Simulation summary

formula; space group; case; observed; method; remark; result
rock-salt rubidium chloride; Fm-3m; -; static permittivity 4.9 (single crystal, 293 K, at 1 kHz); r2SCAN; -; static relative permittivity 5
rutile lead(IV) oxide; -; -; volume 13.88 Å³/atom (diffraction); AM05; -; average volume per atom 14 Å^3/atom
Rh2SnTi; I4/mmm; -; -; PET-MAD (a learned potential that was trained on r2SCAN), at its own relaxed structure and not DFT's; -; E_form -0.8 eV per atom
GdNi; Cmcm; -; volume 20.62 Å³/atom (diffraction); r2SCAN; -; average volume per atom 20 Å^3/atom
Ti3AlC2; P63/mmc; -; -; PBE+D3; the same as without the splitting, since it is a metal in PBE+D3; highest vibrational frequency at Γ including longitudinal-transverse optical splitting 677 cm-1
ω-tungsten diboride; -; -; volume 8.91 Å³/atom (diffraction); PBE0; -; average volume per atom 9 Å^3/atom
beta-B2HfO5; -; -; -; vdW-DF-cx; -; "elastic stiffness c33 443 GPa; elastic stiffness c44 152 GPa; elastic stiffness c66 134 GPa"
AlB2-type scandium diboride; P6/mmm; -; -; r2SCAN+rVV10; -; cohesive energy per atom 6.53 eV per atom
La2MgTiO6; P21/c; -; a = 5.564 Å (powder XRD, on the paper's own axes); optB86b-vdW; -; "lattice parameter along the a axis 5.555 Å; unit-cell edge length b 5.594 Å; lattice parameter c 9.615 Å; lattice parameter β 125.20 deg"
olivine lithium ferrophosphate; -; -; -; r2SCAN+rVV10; -; cohesive energy per atom 5.32 eV per atom
BaO11V6; P63/mmc; -; -; r2SCAN+D4; -; "modulus of elasticity in shear (isotropic) 96.1 GPa; aggregate Young's modulus 249 GPa; orientation-averaged Poisson's ratio 0.298; elastic stiffness c11 356 GPa; elastic stiffness c12 174 GPa; elastic stiffness c13 127 GPa"
half-Heusler DyNiSb; -; -; -; r2SCANh; -; E_form -1.1 eV per atom
antimony telluroiodide; C2/m; -; -; SCAN; -; theoretical smallest direct gap 1.17 eV
PrB6; Pm-3m; -; -; HSE06+D3; 4f levels left out; theoretical bandgap energy 0.0 eV
CdCl2-type NiCl2; R-3m; -; ordered moment 2.11 μB (CdCl2 type, for Ni); PBE+U; -; local spin moment on Ni 1.70 μ_B
LiCrGe2O6; P21/c; -; -; PBE+D3; in its own antiferromagnetic order; total magnetic moment per atom 0.0 μ_B/atom
α-germanium monoselenide; Pnma; -; a = 10.818, b = 3.833, c = 4.388 Å (powder XRD, on the paper's own axes); HSE06+D3; D3 may have made this false; "lattice parameter along the a axis 10.845 Å; unit-cell edge length b 3.803 Å; lattice parameter c 4.505 Å"
spinel CdCr2Se4; Fd-3m; -; -; revPBE; -; "elastic stiffness c33 83.1 GPa; elastic stiffness c44 32.1 GPa; elastic stiffness c66 32.1 GPa"
lanthanum copper oxytelluride; P4/nmm; using the r²SCAN-relaxed structure; band gap 2.4 eV (powder, optical measurement); DD-r2SCANH with spin-orbit coupling; -; theoretical smallest direct gap 2.12 eV
C14 Cr2Ti; P63/mmc; -; -; PBEsol; -; E_form -0.1 eV per atom
KBOC; R3m; -; a = 10.062, c = 8.836 Å (X-ray diffraction); r2SCAN+D4; -; "lattice parameter along the a axis 10.054 Å; lattice parameter c 8.805 Å"
diaspore (aluminum oxide hydroxide); -; -; bulk modulus 145.3 GPa (ultrasonics by Haussühl); r2SCAN+D4; -; bulk modulus B 160 GPa
YCd4O(BO3)3; Cm; -; -; r2SCAN+D3; -; E_form -2.3 eV per atom
α-lithia; -; -; a = 4.628 Å (antifluorite); optB86b-vdW; -; lattice parameter along the a axis 4.604 Å